First-principles data

DFT (PBEsol) gives ZnNaHBr₂ (Pmmm) (10 GPa) a calculated band gap of 1.23 eV.
HSE06@PBE gives CdPbS₂ (Cm) a calculated band gap of 1.60 eV.
WC gives a sheet of VNbS4 (+2% uniaxial strain along a shortest lattice vector, other dimensions held) a calculated band gap of 0.00 eV.
HSE06@PBE gives cubic perovskite PbCsF₃ (uniaxial strain ∥ [111]: +0.5%) a calculated band gap of 3.31 eV.
RPBE gives GaLiS₂ (R3m) a calculated band gap of 0.82 eV. Experimentally, GaLiS2 (orthorhombic Pna21) has a band gap of 4.15 eV (single crystal, optical absorption).
DFT (PBEsol) gives B2 NiAl (Pm-3m) (+1% biaxial strain in the (001) plane) a calculated band gap of 0.00 eV. As measured, unstrained NiAl (CsCl structure, Pm-3m) has a band gap of 0 eV (metallic, no gap).
DFT (PBEsol) gives Y₂InScO₆ (R3) (biaxially strained by -3% in the (101̄0) plane, cell otherwise fixed) a calculated band gap of 4.06 eV.
DFT (PBEsol) gives Sn₃Eu (Pm3̄m) (remark: not the ground state) a calculated band gap of 0.00 eV.
MS2 gives ordered Ta₀.₄Nb₀.₆C (Immm) (uniaxial strain ∥ [100]: +1.5%) a calculated band gap of 0.00 eV.
AM05 gives ZrGeSi₂O₈ (I4̄) a calculated band gap of 2.40 eV.
revTPSS predicts that SnLi₂TeO₆ (R3) has a calculated band gap of 1.91 eV. Experimentally, SnLi2TeO6 (Pnn2) has a band gap of 4.0 eV.
HSEsol gives AlY₃O₆ (R3) a calculated band gap of 6.07 eV.
r2SCAN meta-GGA predicts that PbGe2Se3 (P-3m1) (+0.8% biaxial strain in the (0001) plane) has a calculated band gap of 0.23 eV.
r2SCAN meta-GGA gives Sn5SiGe6 (P31m) (+3% shear strain between [1-100] and [11-20]) a calculated band gap of 0.00 eV.
revTPSS predicts that Cu₂SrBaO₄ (Amm2) has a calculated band gap of 0.00 eV.
HSE06@PBE predicts that ordered Ga₀.₅Al₀.₅Sb (F4̄3m) has a calculated band gap of 0.95 eV.
DFT (PBEsol) gives Mo3CrN4 (P-3m1) a calculated band gap of 0.00 eV.
HSE06@PBE predicts that SnGe₃Si₂N₈ (Pm) (+1.5% equibiaxial strain in (001)) has a calculated band gap of 3.78 eV.
mBJ gives alpha-LiFeO2-type InLiO₂ (+2.4% equibiaxial strain in (100)) a calculated band gap of 3.57 eV. As measured, unstrained InLiO2 (tetragonal, I41/amd) has a band gap of 4.0 eV (powder, UV-vis diffuse reflectance).
HSE06@PBE predicts that Mg3Zn3W2N8 (Pm) (+3% biaxial strain in the (001) plane) has a calculated band gap of 4.04 eV.
LAK predicts that Fe₂BaPAs (I4mm) (uniaxially strained by +3.6% along [110], zero transverse strain) has a calculated band gap of 0.00 eV.
DFT (PBEsol) gives VTaSe₅ (Pm) a calculated band gap of 0.32 eV.
GW (G0W0 from PBE) predicts that MgGeN₂ (R3m) has a calculated band gap of 1.08 eV. Measurements on MgGeN2 (Pna21) find a band gap of 4.28 eV (film, optical transmittance).
HSE06 hybrid DFT gives Ge4SSe3 (Pm) (at 2 GPa) a calculated band gap of 1.05 eV. Measurements on GeS0.25Se0.75 (alloy, Pnma) find a band gap of 1.27 eV (nanostructure, diffuse reflectance).
DFT (PBE) gives a 2D form of ordered SnS₀.₅Se₁.₅ (using the Mo₂SSe₃ cell parameters) a calculated band gap of 0.00 eV.
r2SCAN meta-GGA gives ordered Ta₀.₅Nb₀.₅P (Pmm2) (uniaxial strain ∥ [100]: -1%) a calculated band gap of 0.00 eV.
HSE06 hybrid DFT predicts that VAgO₃ (Fd3̄m) has a calculated band gap of 1.93 eV.
GFN1-xTB (tight binding) predicts that SiC (P6̄m2) (WC-type input structure) has a calculated band gap of 0.00 eV. In experiments on SiC (phase not stated), the band gap is 3.26 eV.
vdW-DF-cx predicts that ordered AgCl₀.₈Br₀.₂ (C2/m) has a calculated band gap of 1.00 eV.
vdW-DF-cx gives CoRh (R3̄m) a calculated band gap of 0.00 eV.
HSE06 hybrid DFT gives SnPbSSe (Pmm2) (uniaxial strain ∥ [001]: -4.5%) (remark: doubtful: the step to a band edge, which was taken from another method's bands, may not hold here) a calculated band gap of 0.39 eV.
TASK gives ZnCdSSe (P3m1) a calculated band gap of 2.29 eV. In the lab, Cd0.5Zn0.5S0.5Se0.5 (wurtzite, P63mc) shows a band gap of 2.45 eV (film, 300 K, optical transmission).